compound & space group & case & method & remark & calculated lowest direct band-gap energy E$_{dir}$ [eV] & experiment \\
\hline
In$_2$SeS & R3m & two-dimensional crystal, thickness 1 layer & r2SCAN & - & 2.278 & - \\
Sb2Te3 & R-3m & sheet, 3 layers & HSE06+D3(BJ) & - & 0.409 & - \\
CuPt-ordered InAlP$_2$ & - & (11-20) surface plane, 6.1 Å slab & HSE06@PBE & - & 1.307 & Al0.5In0.5P (alloy, F-43m): smallest direct gap = 2.69 eV (film, 5 K) \\
2H β-gallium selenide & - & two-dimensional crystal, number of layers: 4 & HSE06@PBE & - & 1.844 & bulk GaSe (P63/mmc): smallest direct gap = 1.97 eV (powder, diffuse reflectance) \\
CrCS & Pmn2$_1$ & (100) surface plane, 4.3 Å slab & HSEsol & doubtful: the run may have ended in a false, metastable or unconverged electronic or spin state & 1.299 & - \\
HfSnO$_4$ & P2/c & (001) surface plane, 7.9 Å slab & HSE06@PBE & - & 3.831 & - \\
GaAs (gallium arsenide) & - & (110) surface plane, 12.2 Å slab & RPBE & - & 0.833 & bulk GaAs (zincblende, F-43m): band gap = 1.43 eV \\
WMoO$_4$Br$_4$ & Pm & - & HSE06@PBE & - & 2.236 & - \\
ScInAlN$_3$ & P3m1 & - & PBE & - & 2.269 & - \\
Ga$_2$AlP$_2$As & P3m1 & (11-20) surface plane, 7.8 Å slab & HSE06@PBE & - & 2.175 & - \\
In$_2$CTe & R3m & (11-20) surface plane, 5.9 Å slab & PBEsol & - & 0.423 & - \\
Cd$_2$SSe & Pmn2$_1$ & (100) surface plane, 8.4 Å slab & PBEsol & - & 1.505 & - \\
rock-salt silver bromide & - & (001) surface plane, 11.7 Å slab & PBE+D3(BJ) & - & 2.152 & bulk AgBr (phase not stated): smallest direct gap = 4.44 eV (4.2 K, exciton peak plus binding energy, optical absorption) \\
InGaSe$_2$ & P-3m1 & two-dimensional crystal, thickness 1 layer & HSE06@PBE & - & 2.428 & - \\
O3-NaRhO$_2$ & - & - & PBEsol & - & 1.365 & band gap = 1.8 eV (298 K, UV-vis diffuse reflectance) \\
cubic zinc sulfide & - & (110) surface plane, 15.1 Å slab & PBE0@PBE & - & 4.279 & bulk ZnS (β, zincblende, F-43m): band gap = 3.84 eV \\